DFT results

4H-gallium selenide, 2D slab, 2 monolayers | r2SCAN+D3(BJ) | IP 5.71 eV [experimental value: GaSe (P-6m2): ionisation energy 5.4 eV (ultraviolet photoemission in ultrahigh vacuum)]
Hf3ZrSe8 in P2/m, sheet, 1 layer | HSE06@PBE | IP 5.90 eV
perovskite barium zirconium sulfide in Pnma, (100) facet, film 3.5 angstroms in thickness | r2SCAN | IP 5.01 eV
rhombohedral ordered Ga0.2Al0.8P in R3m, (11-20) facet, film 5.8 angstroms in thickness | PBE+D3(BJ) | IP 5.64 eV
monoclinic Si2GeN4 in P21/m, (010) facet, film 4.4 angstroms in thickness | LDA | IP 6.08 eV
tetragonal CsTlClI in P4mm, (110) facet, film 10.6 angstroms in thickness | LDA | IP 5.24 eV
monoclinic Bi3SbSe3Te3 in Pm, 2D slab, 1-layer slab | LDA | IP 5.48 eV
LiNbO3-type lithium tantalate, (11-20) facet, film 7.8 angstroms in thickness | PBEsol | IP 7.05 eV
trigonal ordered Ge0.75Si0.25 in P3m1, (11-20) facet, hydrogen-terminated film, 5.9 Å thick | PBEsol | IP 5.00 eV
orthorhombic CdHgZnTe3 in Imm2, (010) facet, film 11.4 angstroms in thickness | HSE06@PBE | IP 5.51 eV
tetragonal magnesium hydride, (100) facet, film 13.5 angstroms in thickness | PBE+D3 | IP 6.11 eV
ordered AlSe0.5S0.5, neutral Se monovacancy (V(Se)) in a sheet, 36-atom supercell | LDA (remark: doubtful) | IP 5.90 eV
tetragonal YTaO4 (yttrium tantalate) in I-4m2, (100) facet, film 4.0 angstroms in thickness | revPBE | IP 6.65 eV
GeSiO4 in Cmmm, (100) surface, 6.1 Å film | PBEsol | IP 8.21 eV
trigonal MoSSe in P-3m1, 2D slab, 3 monolayers | PBE+D3(BJ) (remark: doubtful) | IP 4.58 eV
As2Se3 (arsenic triselenide), 2D slab | HSE06@PBE | IP 5.60 eV
chalcopyrite copper indium diselenide in I-42d, (110) facet, film 6.1 angstroms in thickness | PBE+D3 | IP 5.09 eV [experimental value: CuInSe2 (I-42d): ionisation energy 5.65 eV (single crystal, (011) face, photoelectron spectroscopy)]
tetragonal yttrium phosphate, (110) facet, film 12.2 angstroms in thickness | r2SCAN | IP 7.67 eV
rhombohedral Bi2Te3 (bismuth telluride) in R-3m, 2D slab, 1-layer slab | HSE03 | IP 5.66 eV [experimental value: Bi2Te3 (R-3m): ionisation energy 5.3 eV (photoemission threshold)]
orthorhombic GaSBr in Pmmn, 2D slab, 2 monolayers | rev-vdW-DF2 | IP 6.56 eV
cubic CaHF (calcium hydride fluoride) in F-43m, (110) facet, film 7.7 angstroms in thickness | PBE | IP 4.96 eV
orthorhombic Y2O3 (yttrium oxide) in Pccn, (010) facet, film 6.1 angstroms in thickness | PBEsol | IP 5.74 eV
monoclinic ordered Hf0.5Zr0.5O2 in Pc, (010) facet, film 15.1 angstroms in thickness | LDA | IP 7.22 eV
3R-tungsten disulfide, 2D slab, 4 monolayers | r2SCAN+rVV10 (remark: doubtful) | IP 5.25 eV [experimental value: WS2 (R3m): ionisation energy 5.74 eV (film, 1 layer)]